Task: estimate the PBE result for NiVB2 (Pnma, #62).
Answer: formation energy from the elements -0.53 eV/atom

Task: estimate the r²SCAN result for Ga2Ni2NbZr (P-62m, #189).
Answer: bulk modulus K 166 GPa

Q: What does r²SCAN give for BiCs2Cl5 (C2/m, #12)?
A: The mean atomic volume is 35.5 Å3/atom.

Task: estimate the r²SCAN+rVV10 result for FeLa6NaI12 (R-3, #148).
Answer: formation energy from the elements -1.49 eV/atom

Task: estimate the r²SCAN result for GaBa2SbO6 (Fm-3m, #225).
Answer: density 7.13 g/cm^3, energy relative to competing phases -16 meV/atom and cohesive energy 5.07 eV/atom

Task: estimate the r²SCAN result for Rh3LaB (Pm-3m, #221).
Answer: net spin moment 0.11 μB per atom

Q: What does r²SCAN+rVV10 give for TaKTe3 (P6_3/mmc, #194)?
A: The net spin moment is 0.00 μB per atom.

Task: estimate the r²SCAN result for YbNiAl2 (Cmcm).
Answer: theoretical band-gap energy 0.00 eV

Q: What does r²SCAN give for barium tungsten oxide (BaWO4) (I4_1/amd, #141)?
A: The density is 5.53 g/cm^3, the energy relative to competing phases is 42 meV/atom and the cohesive energy is 6.39 eV/atom.
In experiments on BaWO4 (tetragonal, I41/a), the density is 6.35 g/cm³.

Task: estimate the diffusion Monte Carlo on cohesion (with LDA's fixed nodes, against r²SCAN) result for vacancy-ordered double perovskite Cs2TeBr6 (Fm-3m).
Answer: DMC correction to the cohesive energy 0.03 eV/atom

Task: estimate the PBE result for ZnNiZr (P-62m, #189).
Answer: theoretical band-gap energy 0.00 eV

Q: What does r²SCAN give for GaMnNi2 (C2/m, #12)?
A: The density is 8.40 g/cm^3, the energy relative to competing phases is -36 meV/atom, the cohesive energy is 4.23 eV/atom and the N(EF) is 0.33 per eV per atom.
In the lab, GaMnNi2 (L2_1, Fm-3m) shows a density of 8.14 g/cm³ (powder, X-ray density from cell with a = 5.823 A, X-ray diffraction).

Q: What does r²SCAN+rVV10 give for AuTe2I (Pmma)?
A: The density is 7.76 g/cm^3, the energy relative to competing phases is -21 meV/atom, the cohesive energy is 2.69 eV/atom and the N(EF) is 0.08 per eV per atom.

Task: estimate the DD-RSH-CAM with spin-orbit coupling result for defect chalcopyrite mercury gallium telluride.
Answer: theoretical band-gap energy 1.48 eV

Task: estimate the r²SCAN result for Zn9Cu6Pt3P2 (Amm2, #38).
Answer: density 9.61 g/cm^3, energy relative to competing phases 90 meV/atom, cohesive energy 3.27 eV/atom and N(EF) 0.25 per eV per atom

Task: estimate the r²SCAN+U result for dirubidium manganese tetrachloride (Rb2MnCl4) (I4/mmm, #139).
Answer: net spin moment 0.00 μB per atom

Task: estimate the r²SCAN result for manganese monoselenide (MnSe) (P4/nmm, #129).
Answer: formation energy from the elements -0.91 eV/atom
As measured, MnSe (Fm-3m) has a formation enthalpy of -178 kJ/mol.

Task: estimate the r²SCAN result for SnCs3F5 (Pm, #6).
Answer: energy relative to competing phases 23 meV/atom

Task: estimate the r²SCAN result for NaKC2 (P6_3/mmc, #194).
Answer: theoretical minimum vertical gap between the valence and conduction bands 4.00 eV

Task: estimate the r²SCAN result for Cu3Rb2S3 (P4/nmm, #129) (ISPIN = 1).
Answer: mean atomic volume 21.2 Å3/atom

Q: What does r²SCAN+U give for TcFeO3 (P-1, #2)?
A: The formation energy from the elements is -1.63 eV/atom.

Q: What does PBE give for W3P (I-42m, #121)?
A: The formation energy from the elements is -0.13 eV/atom.

Q: What does r²SCAN give for calcite-type cobaltous carbonate?
A: The density is 4.27 g/cm^3, the energy relative to competing phases is -64 meV/atom and the cohesive energy is 5.56 eV/atom.
When it is measured, the density is 4.13 g/cm³ (given as relative density).

Q: What does HSE06 give for Ag2WO4 (Cm)?
A: The theoretical band-gap energy is 2.26 eV.
When Ag2WO4 (Fd-3m) is measured, the band gap is 3.21 eV (powder, diffuse reflectance).

Q: What does r²SCAN give for Hg2SrBaO4 (R-3m, #166)?
A: The bulk modulus K is 56 GPa.

Q: What does r²SCANh give for calcite-type indium(III) borate?
A: The formation energy from the elements is -2.31 eV/atom.

Task: estimate the r²SCAN result for FeMn2MoAs2 (P-4m2, #115).
Answer: net spin moment 0.00 μB per atom

Task: estimate the PBE result for TiAg2Cs2Se4 (P4_2/mcm, #132).
Answer: mean atomic volume 31.9 Å3/atom

Q: What does r²SCANh give for defect chalcopyrite zinc indium telluride?
A: The formation energy from the elements is -0.55 eV/atom.

Task: estimate the r²SCAN result for TaMnN2 (Cmcm, #63).
Answer: density 10.56 g/cm^3, cohesive energy 6.10 eV/atom and N(EF) 0.131 per eV per atom

Task: estimate the r²SCAN+rVV10 result for RhAgP2Se6 (P-31c, #163) (remark: the crystal is unstable).
Answer: exothermicity of the O2 uptake reaction 6.45 eV per molecule

Task: estimate the r²SCAN result for Ce2U4Co9B4 (P6/mmm).
Answer: formation energy from the elements -0.22 eV/atom